1. PtHfSi2 [Pmc2_1, No. 26], (010)-oriented surface, 13.6 Å thick: GGA-PBE work function 3.41 eV
2. Ti3CN2 [P-3m1]: GGA-PBEsol volume 9.5 Å³/atom
3. In2CO [P3m1, No. 156], (11-20)-oriented surface, 7.4 Å thick: GGA-PBE surface energy 0.86 J/m2
4. 3R-MoSSe [R3m, No. 160], 2D form, layer count 3: LDA (remark: doubtful) electron affinity 5.52 eV
5. indium monoiodide (InI), (010) surface slab, with a thickness of about 12 Å: HSE06@PBE ionization energy 4.79 eV
6. SnHfS4 [Imma, No. 74], Br_S (next to 2 Hf and 1 Sn), 1 of 16 replaced: GGA-PBEsol (remark: doubtful: it includes the strain energy of another functional's geometry) substitution energy -0.70 eV
7. BiNaSSe [R3m, No. 160], (11-20)-oriented surface, 4.1 Å thick: AM05 ionization energy 4.63 eV
8. tungstenite (tungsten disulphide) [P6_3/mmc, No. 194], 2D form, 1 layer thick: LDA ionization energy 6.05 eV; vs experimental value: WS2 (R3m): ionisation energy = 5.74 eV (film, 1 layer)
9. BiSbTe3 [R-3m, No. 166], 2D form, 1 layer thick: PBE+D3(BJ) ionization energy 5.09 eV
10. HfZr3Se8 [P-3m1]: rev-vdW-DF2 (remark: doubtful: it includes the strain energy of another functional's geometry) energy of formation -1.39 eV/atom
11. hcp indium metal, Hg_In, 1 of 36 replaced: r²SCAN lattice constant a 3.325 Å, lattice constant c 5.510 Å, mean distance from the doped site to its 12 nearest neighbours 3.328 Å, change in volume per atom -0.166 %
12. Ga2Al4Te3Se3, Pb_Ga (next to 1 Al and 3 Se) in a sheet, 25% Pb doping: GGA-PBE (remark: doubtful: the moment doesn't fit the electron count, so bands are partly filled on this k-mesh) net spin moment of the cell 0.667 μB, largest spin moment on one atom 0.086 μB
13. wurtzite indium(III) nitride [P6_3mc, No. 186], neutral V_In, 36-site supercell: GGA-PBEsol net spin moment of the cell 2.923 μB
14. NiO8ICl [R3], sheet, 1 layer: LDA (remark: doubtful: it includes the strain energy of another functional's geometry) energy of formation -0.07 eV/atom
15. SiGe5N8 [Pm], neutral Ge vacancy (site 3 of 5), 28-atom cell: r2SCAN+rVV10 net spin moment of the cell 4 μB, largest spin moment on one atom 0.648 μB
16. PbAs2O6 [P-31m, No. 162]: r2SCAN+rVV10 energy of formation -1.50 eV/atom
17. MnPbI4 [R-3m, No. 166], Br_I (next to 3 Mn), 1 of 16 replaced: PBE+D3(BJ) lattice constant a 4.245 Å, lattice constant c 41.73 Å, mean distance from the doped site to its 3 nearest neighbours 2.774 Å, change in volume per atom -0.961 %
18. InGaNAs [P3m1]: GGA-PBE volume 19.7 Å³/atom
19. WSSe, 2D form: GGA-PBE (remark: doubtful) ionization energy 4.97 eV
20. PtSnS4, 2D form: r²SCAN lattice constant a 3.607 Å, lattice constant b 6.229 Å, mean distance to the nearest neighbour 2.426 Å, height between the outermost atoms 2.798 Å, mean distance from Sn to its 6 nearest neighbours 2.561 Å
21. InAgLi2 [F-43m, No. 216], neutral In_Ag, relative to the pure elements, supercell of 32 atoms: PET-OMAD-S (machine-learned potential) defect formation energy -0.22 eV
22. D022 NbAl3 [I4/mmm], (100) surface, 3.8 Å film: GGA-PBEsol computed band gap 0.00 eV; vs experimental value: bulk NbAl3 (phase not stated): band gap = 0 eV (metallic, no gap)
23. RbO3Cl [R3m], neutral Rb vacancy, 35-atom cell, from the pure elements: SevenNet-0 (machine-learned potential) defect formation energy 3.82 eV
24. Ga5As2Sb3 [R3m, No. 160], (11-20)-oriented surface, 8.5 Å thick: r2SCAN+rVV10 electron affinity 4.00 eV
25. Co2NiSi6 [P-3m1]: GGA-PBE lattice constant a 3.802 Å, lattice constant c 9.359 Å, density 4.891 g/cm³, mean distance to the nearest neighbour 2.310 Å, shortest distance between two atoms 2.292 Å
26. Al4B4N4SbAs3 [P-6m2, No. 187]: PET-MAD-S 1.6+D3(BJ) (machine-learned potential) highest zone-centre vibration of the computed cell 1025 cm⁻¹
27. Nb3TaGa4O16 [I-42m, No. 121]: MACE-MPA-0 (machine-learned potential) energy of formation -2.43 eV/atom
28. PtCoSi2 [Pmc2_1, No. 26]: MACE-MPA-0 (machine-learned potential) volume 13.4 Å³/atom
29. ReTiGe [P31m, No. 157], neutral Ge_Ti, relative to the pure elements, supercell of 27 atoms: rSCAN (remark: doubtful: it includes the strain energy of another functional's geometry) defect formation energy 3.82 eV
30. Al2CrMnO4Cl4 [Fmm2, No. 42]: LDA (remark: doubtful: it includes the strain energy of another functional's geometry) energy of formation -2.17 eV/atom
31. AlGa3N3P [Cm, No. 8], (010)-oriented surface, 6.7 Å thick: LDA (remark: doubtful: it includes the strain energy of another functional's geometry) surface energy 1.03 J/m2
32. boron nitride (BN) [P-6m2, No. 187], 2D form, layer count 3: rVV10 cleavage energy 0.46 J/m2